[r2SCAN] AlInGa2N2As2 (space group Pm), +3% biaxial strain in the (001) plane: minimum optical phonon frequency ω_min at the Γ point (imaginary modes negative) = 83.70 cm⁻¹
[PET-OMat-S (machine-learned potential)] InGa3AlAs5 (space group Imm2, orthorhombic): modulus of rigidity (Hill average) = 33.85 GPa, isotropic Young's modulus in the Voigt–Reuss–Hill (VRH) scheme = 84.90 GPa, ν_VRH = 0.254, H_V (empirical estimate) = 5.111 GPa, longitudinal wave velocity of the polycrystalline aggregate = 4.604 km/s, speed of sound (shear waves, polycrystal) = 2.643 km/s
[PBEsol] Sc3CoAu2 (space group P4/mmm): bulk modulus K = 119 GPa
[PBEsol] In2AsPSe6Te2 (space group P1, triclinic): direction-averaged hole mass m_h (harmonic mean) = 0.214 m₀, modulus of rigidity (Hill average) = 9.29 GPa, isotropic Young's modulus in the Voigt–Reuss–Hill (VRH) scheme = 24.48 GPa, ν_VRH = 0.317, longitudinal wave velocity of the polycrystalline aggregate = 2.623 km/s
[r2SCAN] Rh4Bi4Se3S (space group R3, rhombohedral), +1.6% strain along [11-20], no Poisson relaxation: computed energy gap = 0.35 eV
[r²SCAN+SOC] Ta3Cr (space group P4/mmm, tetragonal), (100) in-plane biaxial strain of -2%: DOS near E_F (about ±0.2 eV) = 1.142 states/eV per atom, mean carrier speed at the Fermi energy = 4.475 10⁵ m/s, strain energy = 9.289 meV atom⁻¹, average in-plane normal stress (+ tensile, − compressive) = -5.009 GPa
[rSCAN] Mg2ScZrAu2Ag2 (space group P-4m2): DOS near E_F (about ±0.2 eV) = 0.561 states/eV per atom
[DD-r²SCANH] Mg2CdZn2Se5 (space group R3m, rhombohedral): computed energy gap = 2.76 eV
[PBEsol] InAl5 (space group P4/mmm, tetragonal): electrical resistivity at 300 K = 4.4 μΩ-cm
[PBEsol] MgAl2SeSTe2 (space group P1, triclinic): formation energy from the elements = -0.78 eV atom⁻¹
[r²SCAN+D3(BJ)] Mg2Pd3Sn2 (space group R3m, rhombohedral): volume = 18.1 A^3/atom
[PBEsol] Heusler HfPd2In: volume = 17.2 A^3/atom
[HSE06] HfTi2Rh2NiAl3 (space group Amm2, orthorhombic): computed energy gap = 0.00 eV
[HSE06] BaLaRu2Ge2 (space group P4mm, tetragonal): C33 = 25.50 GPa, C44 = 17.48 GPa, ν_VRH = 0.199, longitudinal wave velocity of the polycrystalline aggregate = 3.420 km/s, speed of sound (shear waves, polycrystal) = 2.098 km/s, Debye temperature from elastic constants = 235.5 K
[r2SCAN] alumina (Al2O3) (space group R3m, rhombohedral), (0001) in-plane biaxial strain of +3%: lattice constant a = 3.092 Å, unit-cell parameter c = 17.05 Å, crystal density = 3.596 g/cm^3, average nearest-neighbor distance ⟨d_NN⟩ = 1.882 Å, shortest Al–neighbor distance in the first coordination shell = 1.786 Å, distance from Al to its farthest first-shell neighbor = 2.023 Å [measured: unstrained Al2O3 (phase not stated): density = 4 g/cm³ (fiber)]
[r²SCAN+rVV10] WPtRh (space group I4mm): formation energy from the elements = -0.25 eV atom⁻¹
[LDA] Ni2CuGa3 (space group P-3m1): formation energy from the elements = -0.31 eV atom⁻¹
[RS-DDH] zircon-type hafnium silicate, (100) in-plane biaxial strain of +2%, no out-of-plane cell relaxation: computed energy gap = 7.86 eV [measured: unstrained HfSiO4 (amorphous): band gap = 6.0 eV]
[DD-r²SCANH] Sr5Se4Te (space group Immm, orthorhombic): computed energy gap = 3.48 eV
[PET-MAD-S 1.6+D3(BJ) (machine-learned potential)] ZnCdSi2As4 (space group I-4): bulk modulus K = 70 GPa
[LAK] Ta2WTiC2 (space group Pm, monoclinic): DOS near E_F (about ±0.2 eV) = 0.257 states/eV per atom
[PBEsol] Li2PbGeSe2S2 (space group Fmm2, orthorhombic): computed energy gap = 1.73 eV
[AM05] HfO2 (space group C2/m): volume = 14.4 A^3/atom [measured: HfO2 (P21/c): volume = 11.53 Å³/atom (diffraction)]
[r2SCAN] YInSe2 (space group R-3m, rhombohedral): volume = 28.6 A^3/atom